DFT results

## Cd₃S₂Te (I4/mmm, No. 139)
LDA results
volumetric mass density: 6.781 g/cc
mean nearest-neighbor separation: 2.640 Å
a: 3.950 Å
lattice parameter c: 16.60 Å
average nearest-neighbor distance at the 6-coordinate Cd site: 2.786 Å

## PtSnSe₄, 2D form, +1% biaxial strain in its plane
LDA results
electron affinity (EA): 4.89 eV

## ordered MoS₀.₇₅Te₁.₂₅ (Pm, No. 6)
PBE+D3(BJ) results
average volume per atom: 21.8 Å³ per atom

## LaLi₃ (P4/mmm, No. 123)
r2SCAN results
formation energy per atom: 0.28 eV atom⁻¹

## cadmium(II) fluoride (CdF₂), 2D form
PW91 results
electron affinity (EA): 5.00 eV

## GeBiGaS4 (I-4m2)
r2SCAN results
remark: doubtful
density of states N(E) averaged over approximately EF ± 0.2 eV: 0.066 states/eV per atom

## SbVSe₄, 2D form
RPBE results
net magnetic moment μ: 0.17 Bohr magnetons per atom

## ordered Ti₀.₅Hf₀.₅SnO₄ (P-1, No. 2)
LDA+U results
average volume per atom: 11.7 Å³ per atom

## strontium gallate (SrGa₂O₄) (Cc, No. 9)
LDA results
harmonic average of the effective mass of holes over crystal directions: 1.374 m_0

## 4H-zinc(II) sulfide, +0.8% biaxial strain in the (0001) plane
HSE06@PBE results
computed band-gap energy: 3.12 eV
measured: unstrained ZnS (4H, P63mc): band gap 3.85 eV

## ordered Hf₀.₅Zr₀.₅O₂ (P-4m2, No. 115), +1.5% biaxial strain in the (001) plane, other dimensions held
LDA results
computed minimum direct energy gap: 4.005 eV

## tetragonal BaTiO3 (P4mm), +1.2% biaxial strain in the (110) plane
HSE06 results
computed band-gap energy: 3.27 eV
measured: unstrained BaTiO3 (P4mm): band gap 3.4 eV

## aluminum arsenide (AlAs)
GW (G₀W₀@PBE) results
computed band-gap energy: 2.11 eV
measured: band gap 2.15 eV (300 K)

## AlGa₂As₃ (Imm2, No. 44), +2% biaxial strain in the (001) plane, other dimensions held
PBEsol results
computed minimum direct energy gap: 0.542 eV

## Mg3Sb2 (P-3m1), -3% biaxial strain in the (10-10) plane
PBEsol results
lattice parameter c: 6.969 Å
volumetric mass density: 4.203 g/cc
mean nearest-neighbor separation: 2.845 Å
minimum distance from Sb to its nearest neighbors: 2.807 Å
longest Sb bond length in the first coordination shell: 3.159 Å
out-of-plane strain normal to (10-10): 2.923 %
measured: unstrained Mg3Sb2 (hexagonal, P-3m1): a = 4.582, c = 7.244 Å; unstrained Mg3Sb2 (α, P-3m1): density 4.088 g/cm³

## monoclinic sodium hydroxide, -3% uniaxial strain along [100]
GW (G₀W₀@PBE) results
computed band-gap energy: 5.62 eV

## Mn₁₂Gd₂As₃P₄ (P-6, No. 174)
PBE+U results
average volume per atom: 13.8 Å³ per atom

## NbScCa₂O₆ (P4/mmm, No. 123)
PW91 results
remark: doubtful
effective mass of electrons: 0.41 m_0

## potassium fluoride (KF) (Fm-3m, No. 225)
LDA results
average volume per atom: 17.3 Å³ per atom
measured: volume 19.11 Å³/atom (diffraction)

## dimanganese arsenide (Mn₂As) (P4/nmm, No. 129)
PBEsol results
net magnetic moment μ: 1.62 Bohr magnetons per atom

## cubic aluminium phosphide, -1.6% biaxial strain in the (001) plane
PBE+D3(BJ) results
harmonic average of the effective mass of holes over crystal directions: 0.366 m_0
strain-induced change in total energy: 4.312 meV/atom
average of the two in-plane principal stresses (tension taken as positive): -2.179 GPa

## Al₂MgSiO₆ (P-6m2, No. 187), at 3 GPa
RPBE results
computed band-gap energy: 1.70 eV

## Ca2SnTiO6 (Pmm2)
rigid-ion Morse (force field) results
remark: doubtful
GH: 99.30 GPa
Young's modulus (Voigt–Reuss–Hill average): 248.5 GPa
Poisson's ratio (Hill): 0.251
longitudinal sound speed in the polycrystalline material: 8.003 km/s
transverse acoustic velocity vT in polycrystalline form: 4.612 km/s
elastic-constant Debye temperature TD: 662.4 K

## Zr₂PbBaO₆ (Pmm2, No. 25), +1.5% biaxial strain in the (001) plane
HSE06@PBE results
computed band-gap energy: 4.77 eV

## ordered HfS₀.₅Se₁.₅ (P3m1, No. 156)
rev-vdW-DF2 results
remark: without LO-TO splitting
highest optical phonon frequency at Γ: 301 cm⁻¹

## ordered Ge₀.₂₅Si₀.₇₅ (P2/m, No. 10)
PET-OMAD-S (machine-learned potential) results
average volume per atom: 20.6 Å³ per atom

## cubic TiS2 (Fd-3m), +2.25% biaxial strain in the (001) plane, other dimensions held
PBE results
mean nearest-neighbor separation: 2.439 Å
minimum distance from Ti to its nearest neighbors: 2.439 Å
longest Ti bond length in the first coordination shell: 2.452 Å

## HfZr6TiN8 (P2/m)
PBE results
density of states N(E) averaged over approximately EF ± 0.4 eV: 0.339 states/eV per atom

## ordered SnS₁.₅Se₀.₅ (P3m1, No. 156)
GLLB-SC results
effective mass of electrons: 0.38 m_0

## ordered K₀.₅Na₀.₅TaO₃ (P4/mmm, No. 123)
r2SCAN results
remark: doubtful
effective mass of electrons: 0.42 m_0

## CsInI4 (Cmmm)
PBEsol results
average volume per atom: 49.8 Å³ per atom
measured: CsInI4 (P21/c): volume 47.41 Å³/atom (diffraction)

## AlAu₄Ag (P-6m2, No. 187)
revTPSS results
remark: doubtful: it includes the strain energy of another functional's geometry
formation energy per atom: -0.13 eV atom⁻¹